Computed values

Compound & Space group & experiment & Method & Volume [A^3/atom] \\
\hline
In2CuSr8 & C2/m & - & r²SCAN & 40.0 \\
CuNi6Mo2 & P42/mnm & - & r²SCAN & 11.6 \\
C24H18CuN8O2 & P-1 & - & r²SCAN+rVV10 & 9.4 \\
Zn6Au3Ba2 & P-62m & - & r²SCAN & 22.1 \\
TeBrO3F5 & P21/c & - & r²SCAN+rVV10 & 14.5 \\
Fe4VZr3 & P4/mmm & - & r²SCAN & 15.8 \\
Ca3SiP4 & Pnma & - & r²SCAN & 21.8 \\
VZrO4F & C2/m & - & r²SCAN & 13.5 \\
C6H13N3O11P2Zn2 & P-1 & volume 9.92 Å³/atom (293 K, diffraction) & r²SCAN+rVV10 & 9.5 \\
V2Ga5 & P4/mbm & volume 15.47 Å³/atom (diffraction) & r²SCAN & 15.4 \\
Ni2YSrP2 & P63/mmc & - & r²SCAN & 18.3 \\
NiMn3Ta2 & R-3m & - & r²SCAN & 13.9 \\